We ran MACE-MPA-0 (machine-learned potential) on ordered Hf0.5Zr0.5SiO4 (P2, no. 3) and found that its volume per atom is 10 A^3/atom.
We ran DFT (PBEsol) on Ti3GeO8 (Cm, no. 8) (under biaxial strain of +3% in the (100) plane, other dimensions fixed) and found that its m_e* is 0.89 mₑ.
When TiTaRu2 (P4/mmm, no. 123) is calculated with AM05 (remark: doubtful: the average over energy may be far from the value at the Fermi level itself, and can even change the other way), the DOS near E_F (about ±0.2 eV) is 0.808 states/eV per atom.
When Mg5Zn2O7 (Immm, no. 71) is calculated with DFT (PBEsol), the calculated bandgap energy is 2.5 eV.
We ran GFN1-xTB (tight binding) on Ga5AlAs5P (P3m1, no. 156) and found that its frequency of the lowest Γ-point optical mode (negative values denote imaginary frequencies) is 32.54 cm⁻¹.
When MnAu (Pm-3m) (on the lattice of MnZn) is calculated with DFT (PBE), the C12 is 286.4 GPa, the C44 is 147.5 GPa, the maximum site-projected spin moment is 3.465 Bohr magnetons and the polycrystalline Poisson's ratio ν (Hill average) is 0.421. As measured, unstrained MnAu (phase not stated) has an ordered moment of 4.6 μB (for Mn, neutron diffraction).
When Pb2InNbO6 (Amm2, no. 38) (biaxial ε_∥ = +2%, (100) plane) is calculated with DFT (PBE), the hole effective mass (harmonic mean over directions) is 0.801 mₑ, the E_strained − E_unstrained is 2.890 meV/atom and the average of the two in-plane principal stresses (tension taken as positive) is 1.629 GPa.
When FePt2Ni (P4/mmm) (+2% uniaxial strain along [001], other dimensions held) is calculated with DFT (PBEsol), the DOS near E_F (about ±0.2 eV) is 0.869 states/eV per atom, the average Fermi velocity is 3.439 10⁵ m/s, the spin polarization ratio near the Fermi energy is -54.45 %, the maximum site-projected spin moment is 3.135 Bohr magnetons, the E_strained − E_unstrained is 4.846 meV/atom and the uniaxial stress (tension positive) is 6.032 GPa.
When modified-fluorite RuO2 is calculated with SCAN, the DOS near E_F (about ±0.4 eV) is 0.520 states/eV per atom.
When GaGe2SbTe5 (P3m1) (+1.5% biaxial strain in the (0001) plane, other dimensions held) is calculated with PBE+rVV10L, the DOS near E_F (about ±0.2 eV) is 0.316 states/eV per atom.
When CoRu2Si6 (Immm, no. 71) (with the lattice vectors of CoNi2Si6) is calculated with SCAN, the DOS near E_F (about ±0.2 eV) is 0.293 states/eV per atom.
We ran DFT (PBE) on LaHf3Bi5 (P-62m, no. 189) (at a pressure of 4.5 GPa) and found that its DOS near E_F (about ±0.2 eV) is 0.474 states/eV per atom.
When BiSbTe3 (R3m, no. 160) (uniaxially strained by +0.75% along [1-100]) is calculated with DFT (LDA) (remark: doubtful: the gap is so narrow that the bands may be crossed or inverted), the calculated lowest direct band-gap energy E_dir is 0.029 eV.
We ran DFT (PBEsol) on SnSi4CGe4 (R3m, no. 160) (at a pressure of 4 GPa) and found that its calculated bandgap energy is 0.0 eV.
We ran AM05 on ordered Hg0.75Zn0.25Se0.5Te0.25S0.25 (Pm, no. 6) (biaxial ε_∥ = -2%, (001) plane) and found that its volume per atom is 28 A^3/atom.
When BaSrFeBiSe6 (F-43m) is calculated with DFT (r2SCAN), the DOS near E_F (about ±0.2 eV) is 0.542 states/eV per atom, the spin polarization ratio near the Fermi energy is 30.01 % and the maximum site-projected spin moment is 3.268 Bohr magnetons.
When 3C-SiC (at a pressure of 10 GPa) is calculated with PBE0@PBE, the calculated bandgap energy is 2.9 eV. Measurements on SiC (3C, F-43m) at ambient pressure find a band gap of 2.39 eV.
When Ag2SiF6 (Fm-3m, no. 225) is calculated with DFT (PBE), the average electronic part of the relative permittivity is 2.659, the isotropically averaged refractive index n(λ → ∞) is 1.631 and the Δn (n_e − n_o) is 0.000.
We ran HSEsol on Na2H2OSe (Pm, no. 6) (at a pressure of 8 GPa) and found that its calculated bandgap energy is 3.4 eV.
When NaC (I41/acd) (+2.25% biaxial strain in the (001) plane) is calculated with PET-OMAD-S (machine-learned potential), the E_strained − E_unstrained is 3.504 meV/atom and the average of the two in-plane principal stresses (tension taken as positive) is 1.387 GPa.
We ran r²SCAN0 on Pb2ZrTiO6 (I4mm) (remark: doubtful: it includes the strain energy of another functional's geometry) and found that its total energy with respect to the Pmm2-ordered phase is 6.392 meV/atom.
When wurtzite CdS is calculated with GW (G₀W₀@PBE), the calculated bandgap energy is 2.0 eV. In the lab, CdS (P63mc) shows a band gap of 2.42 eV (wurtzite, at Γ).
We ran SevenNet-0 (machine-learned potential) on M-type LuTaO4 (C2/c, no. 15) and found that its volume per atom is 12 A^3/atom. In the lab, LuTaO4 (P2/c) shows a volume of 11.92 Å³/atom (diffraction).
We ran WC on ordered Sr0.5Ba0.5F2 (P4/mmm, no. 123) and found that its calculated bandgap energy is 6.6 eV.
When Ba3ZrSn2O9 (P4/mmm, no. 123) (under biaxial strain of +2.4% in the (001) plane, other dimensions fixed) is calculated with DFT (PBE), the frequency of the lowest Γ-point optical mode (negative values denote imaginary frequencies) is 59.43 cm⁻¹.
We ran PBE+D4 on CaCdCl4 (P2/m, no. 10) and found that its calculated lowest direct band-gap energy E_dir is 3.724 eV.
We ran PET-OMAD-S (machine-learned potential) on WTiSi4 (Cmme, no. 67) and found that its volume per atom is 14 A^3/atom.
When Be3MgO4 (Pm, no. 6) is calculated with MACE-MPA-0 (machine-learned potential), the ΔH_f is -2.7 eV atom⁻¹.
We ran DFT (LDA) on Ge2Al2O5 (P-3m1, no. 164) (with the lattice vectors of Ge2Ga2O5) and found that its calculated lowest direct band-gap energy E_dir is 1.098 eV.
We ran DFT (PBE) on Ag2SiO3 (Cmcm, no. 63) and found that its hole effective mass (harmonic mean over directions) is 1.162 mₑ.
We ran LAK on PdCoOS (R3m) (remark: doubtful) and found that its DOS near E_F (about ±0.2 eV) is 0.174 states/eV per atom.
When Cd3SSe2 (P-3m1) is calculated with DFT (PBE), the volume per atom is 23 A^3/atom.